Simulation summary

Formula & Space group & Theory & Bulk modulus [GPa] & lab value \\
\hline
GaGeSe & P-3m1 & r2SCAN+D4 & 37 & - \\
Ti$_2$Al$_2$C & P$\bar{3}$m1 & r2SCAN+D4 & 134 & - \\
InSnS2 & P4/mmm & r2SCAN+rVV10 & 64 & - \\
Ni$_3$As$_2$Se & P6$_3$/mmc & r²SCAN & 139 & - \\
CaY$_4$Ni$_2$Bi & I4/mcm & r²SCAN & 58 & - \\
MgZr$_6$In & Fm$\bar{3}$m & r²SCAN & 91 & - \\
Ca$_4$LaO$_5$ & I4/m & r²SCAN & 118 & - \\
Sn2Ge & Pnna & r²SCAN & 46 & - \\
Hg$_2$GaTe$_3$I & Cm & r2SCAN+rVV10 & 23 & - \\
L12 TiNi$_3$ & Pm$\bar{3}$m & r²SCAN & 213 & - \\
Zn$_{12}$GaAl$_3$Sb$_8$Te$_{10}$ & P2$_1$ & r2SCAN+rVV10 & 52 & - \\
ZnMo$_2$O$_4$ & Imma & r2SCAN+U & 166 & - \\
TiMn2 & P63/mmc & r²SCAN & 87 & - \\
LiZr2Rh2CuSn2 & R3m & r2SCAN+rVV10 & 151 & - \\
copper(II) chromate (CuCrO$_4$) & Cmcm & r2SCAN+U & 82 & - \\
Cs$_2$KCuSiTe$_4$ & P2$_1$2$_1$2$_1$ & r²SCAN & 15 & - \\
Sr$_3$Cr$_2$O$_5$ & Immm & r²SCAN & 112 & - \\
PtSbAs & P2$_1$3 & r2SCAN+rVV10 & 138 & - \\
Ca2AgN & Cmcm & GGA-PBEsol & 56 & - \\
YRe4Si2 & Cmmm & r2SCAN+rVV10 & 198 & - \\
TaWB$_2$ & Imma & r²SCAN & 329 & Ta0.5W0.5B (alloy, Cmcm): bulk modulus 337 GPa (radial X-ray diffraction in a diamond-anvil cell) \\
LiCoB4 & Pbam & r²SCAN & 188 & - \\
La$_2$YC$_2$ & P$\bar{3}$m1 & r²SCAN & 43 & - \\
Tm$_3$O$_4$F & C2/c & r²SCAN & 165 & - \\